Calculated properties

trigonal Se (P3121) | PBE+D3(BJ) | elastic constant C33 98.60 GPa | elastic constant C44 37.23 GPa | Poisson's ratio (Hill average) 0.220 [experiment: C33 74.1 GPa, C44 18.3 GPa (single crystal), Poisson's ratio 0.27]
trigonal MoNbSSe3 (P3m1) | r2SCAN+rVV10 | density of states within about 0.4 eV of the Fermi level 0.394 states/eV per atom
matlockite-type BaFCl, (001) plane strained biaxially by +0.8% | PBE | static dielectric constant 10
trigonal Al3Ga2InN6 (P3m1), uniaxial strain ∥ [0001]: -2% | PBEsol | lattice constant a 3.214 Å | lattice constant c 15.34 Å | density 5.074 g/cm³ | mean distance to the nearest neighbour 1.914 Å | shortest distance from N to its first shell of neighbours 1.860 Å | longest distance from N to its first shell of neighbours 2.157 Å
tetragonal perovskite NbKO3, uniaxial strain ∥ [110]: -0.75% | WC | mean electron effective mass 0.38 electron masses
orthorhombic ZnGeH6 (Imma) | GLLB-SC | mean electron effective mass 0.34 electron masses
δ-HfN | r2SCAN | elastic constant C44 130.4 GPa | Poisson's ratio (Hill average) 0.255 | longitudinal speed of sound in a polycrystal 6.109 km/s | transverse speed of sound in a polycrystal 3.503 km/s | elastic Debye temperature 513.5 K [experiment: C44 150 GPa (295 K, neutron scattering), Poisson's ratio 0.28 (sound velocity), Debye temperature 421 K (calorimetric)]
W2Se3S, nanosheet, in-plane strain: +2%, biaxial | PET-OMAD-S (machine-learned potential) | energy relative to the unstrained cell 11.77 meV/atom | mean in-plane stress, positive in tension 2.974 N/m
monoclinic Ge4SSe3 (P21), uniaxial strain ∥ [010]: +1.2% | HSE06@PBE | computed smallest direct gap 1.514 eV
monoclinic Sn4NiAu3 (P2/m) | PBE | density 10.57 g/cm³ | mean distance to the nearest neighbour 2.719 Å | lattice constant a 5.557 Å | lattice constant b 4.262 Å | lattice constant c 7.463 Å | β of the conventional cell 91.70 °
Ge2SeS, sheet | PBE | computed smallest direct gap 1.054 eV
rock salt NbC, pressurized to 4.5 GPa | MEAM (force field) (remark: without LO-TO splitting) | highest zone-center phonon frequency 533 cm⁻¹ [experiment: NbC (Fm-3m) at ambient pressure: zone-centre TO phonon 17 THz (zone-centre optical mode, TO and LO not distinguished)]
tetragonal HfZrO4 (P-4m2), using the ZrTiO4 cell parameters | PBEsol | mean distance to the nearest neighbour 2.041 Å | mean distance from the Hf site to its 4 nearest neighbours 2.036 Å
A-type Y2O3 (P-3m1), at 5 GPa | GW (G0W0@PBE) | computed band gap 5.8 eV [experiment: Y2O3 (cubic, Ia-3) at ambient pressure: band gap 5.6 eV]
rhombohedral Al7Cu (R-3m) | revTPSS | density of states within about 0.2 eV of the Fermi level 0.372 states/eV per atom
tetragonal Sn2CaBaO6 (P4/mmm) | PBEsol | mean electron effective mass 0.19 electron masses
BiVAs2Cl2 (P-6m2) | PBE+D3(BJ) | density 6.316 g/cm³ | mean distance to the nearest neighbour 2.786 Å | lattice constant a 3.159 Å | lattice constant c 14.62 Å | mean distance from the V site to its 6 nearest neighbours 2.413 Å
cubic Ta4GeC3 (P-43m), +1.5% [001] uniaxial strain, lateral dimensions fixed | PET-OMAD-S (machine-learned potential) | energy relative to the unstrained cell 2.344 meV/atom | uniaxial stress, positive in tension 2.688 GPa
LuTiAl2O6 (P4/mmm) | r2SCAN+rVV10 | density of states within about 0.2 eV of the Fermi level 0.131 states/eV per atom | spin polarisation near the Fermi level 100 % | largest spin moment on one atom 1.066 μB
YCl3, sheet, +1.5% biaxial strain in its plane | PBEsol | mean electron effective mass 2.35 electron masses
tetragonal Cu2GePSb (P4mm) | revPBE | density of states within about 0.2 eV of the Fermi level 0.329 states/eV per atom
Cd6S2Se3Te (P3m1) | Stillinger-Weber (force field) | shear modulus (Hill average) 30.61 GPa | Young's modulus (Hill average) 77.03 GPa | elastic constant C11 94.13 GPa | elastic constant C12 33.31 GPa | elastic constant C13 30.35 GPa | elastic constant C33 102.2 GPa
tetragonal AlYLa2O6 (P4/mmm), pressurized to 5 GPa | PBE | lattice constant a 4.098 Å | lattice constant c 7.875 Å | density 6.148 g/cm³ | mean distance to the nearest neighbour 2.106 Å | mean distance from the Y site to its 6 nearest neighbours 2.090 Å
rhombohedral Al2NP (R3m), biaxially strained by +1.5% in the (0001) plane, cell otherwise fixed | optB86b-vdW | energy relative to the unstrained cell 5.320 meV/atom | mean in-plane stress, positive in tension 3.699 GPa
tetragonal TiSrO3 (P4mm), (001) plane strained biaxially by +0.8% | PBEsol (remark: without LO-TO splitting) | highest zone-center phonon frequency 538 cm⁻¹ [experiment: unstrained TiSrO3 (cubic perovskite, Pm-3m): highest zone-centre phonon 544 cm⁻¹ (single crystal, 300 K, infrared ellipsometry)]
PtHf2S5Se, nanosheet | HSE06@PBE | computed smallest direct gap 2.132 eV
InAlP2 (P-4m2), -0.5% uniaxial strain along [110] | PBE | mean transverse strain 0.172 %
orthorhombic PdFe2MnB2 (Cmm2), (100) plane strained biaxially by +1% | PBEsol | longest distance from Fe to its first shell of neighbours 2.801 Å | strain normal to the (100) plane -0.971 %
zinc-blende AlAs (F-43m), +1.5% uniaxial strain along [111], other dimensions held | GFN1-xTB (tight binding) (remark: without LO-TO splitting) | highest zone-center phonon frequency 330 cm⁻¹ [experiment: unstrained AlAs (zinc blende, F-43m): highest zone-centre phonon 363 cm⁻¹ (Raman)]
monoclinic Pb2Sn2SeTe3 (Pm) | rev-vdW-DF2 | mean electron effective mass 0.19 electron masses
KFeTe2 (C2/c) | PBEsol | density 4.744 g/cm³ | mean distance to the nearest neighbour 2.748 Å | lattice constant a 7.461 Å | lattice constant b 12.33 Å | lattice constant c 5.814 Å | β of the conventional cell 113.5 °
B2 CoAl (Pm-3m) | LAK (remark: doubtful) | net magnetic moment 0.0 μB per atom